Experiment gives C (graphene, P63/mmc) a work function of 4.6 eV (monolayer). When a free-standing 2D crystal of C [R-3m] (1-layer) is calculated with LDA, the work function is 4.6 eV. We ran GGA-PBEsol on VMoH (010) [Cm] (4.7 Å thin film) and found that its work function is 4.0 eV. When AuCuSn8 [C222] is calculated with GGA-PBEsol, the N(E) within ~0.2 eV of E_F is 0.439 states/eV per atom. When Na2LiTe3 (100) [Cmcm] (21.1 Å thin film) is calculated with GGA-PBEsol, the mean nearest-neighbor separation is 3.026 Å, the distance between the top and bottom atomic planes of the slab is 18.37 Å and the closest atom–atom distance is 2.964 Å. In the lab, bulk CaBi2 (Cmcm) shows a band gap of 0 eV (a metal, no gap). We ran PBEsol+D3(BJ) on CaBi2 (001) [Cmcm] (4.5 Å thin film) and found that its theoretical bandgap is 0.0 eV. When rutile IrO2 (100) (6.8 Å thin film) is calculated with GGA-PBEsol (remark: doubtful: it includes the strain energy of another functional's geometry), the surface energy γ is 2.3 J m-2. We ran PBE+D3(BJ) on a free-standing 2D crystal of TaS2 [R-3m] (1-layer) and found that its mean nearest-neighbor separation is 2.471 Å, its z_max − z_min of the atomic positions is 3.085 Å and its lattice parameter a is 3.343 Å. We ran GGA-PBEsol on InAl3Ga2N6 [P1] and found that its average distance from Al to its 4 nearest neighbors is 1.908 Å. When LaYScTl9 [P3m1] is calculated with WC (remark: doubtful: it includes the strain energy of another functional's geometry), the excess enthalpy over a mechanical mixture of P-3m1 La2ScTl9 and P-3m1 Y2ScTl9 is 0.183 meV/atom. When GaAlAsSb (11-20) [R3m] (8.4 Å thin film) is calculated with PBEsol+D3(BJ), the CBM depth below vacuum is 4.1 eV. When Zn substituting for Ga (next to 1 In and 3 Se) in InGa3Se3S [P3m1] (1 in 12) is calculated with PBE+D3(BJ) (remark: doubtful: the moment doesn't fit the electron count, so bands are partly filled on this k-mesh), the theoretical widest gap in the density of states around E_F is 0.334 eV and the theoretical occupied-unoccupied gap is 0.000 eV. When a neutral O interstitial in Mg3Zn5S4Se4 [Pm] (periodic cell with 32 atoms) is calculated with GGA-PBEsol, the maximum change in position of a host atom is 0.643 Å. In experiments on GeSe (orthorhombic layered, Pnma), the ionisation energy is 5.48 eV (XPS). We ran LDA on a free-standing 2D crystal of α-GeSe [Pnma] (1-layer) and found that its ionization potential is 4.8 eV. When a Cd-on-Al substitution (next to 4 Ag and 8 Al) in Ag3Al4 [I4/mmm] (1/20 substitution) is calculated with LDA (remark: doubtful: it includes the strain energy of another functional's geometry), the substitutional energy is 0.4 eV. We ran WC on hexagonal-diamond Ge (10-10) [P63/mmc] (H-terminated 10.4 Å slab) and found that its CBM depth below vacuum is 3.4 eV. We ran GGA-PBE on Ag2Cu3Cl4Br (11-20) [R3m] (3.9 Å thin film) and found that its ionization potential is 4.8 eV. We ran r²SCAN on NiRhCuAl (110) [Pmm2] (4.3 Å thin film) and found that its N(E) within ~0.2 eV of E_F is 0.925 states/eV per atom. We ran r²SCAN on an Au-on-Pt substitution in L10 FePt (biaxial ε_∥ = +1.6% on (001), 25% Au) and found that its N(E) within ~0.4 eV of E_F is 0.612 states/eV per atom, its degree of spin polarisation around E_F is -62.05 %, its total spin moment per cell is 14.02 μ_B and its largest atomic spin magnetic moment is 3.257 μ_B. We ran r²SCAN+rVV10 on Bi3SbS2Se4 [Cm] and found that its ΔH_f is -0.4 eV per atom. We ran RPBE on a neutral O vacancy in Ba2LaTaO6 [R-3] (supercell size: 30 atoms, reference: pure elements) (remark: doubtful: it includes the strain energy of another functional's geometry) and found that its ΔE_f is 6.4 eV. We ran r²SCAN on the (001) surface of B20 NiSi [P213] (13.4 Å film) and found that its N(E) within ~0.2 eV of E_F is 0.314 states/eV per atom. When a film, in (100) orientation, of RbGaF4 (approximately 7 Å thick, indexed in the ordered unit cell, with Cl on the outermost F sites) is calculated with GGA-PBE, the ionization potential is 8.0 eV. We ran r²SCAN on Zr3Ti2Si3 [P63/mcm] and found that its lattice parameter a is 7.793 Å and its c-axis lattice parameter is 5.329 Å. We ran MACE-MPA-0+D3(BJ) (machine-learned potential) on Cu3In2AlO6 [C2/m] and found that its average volume per atom is 13 A^3/atom.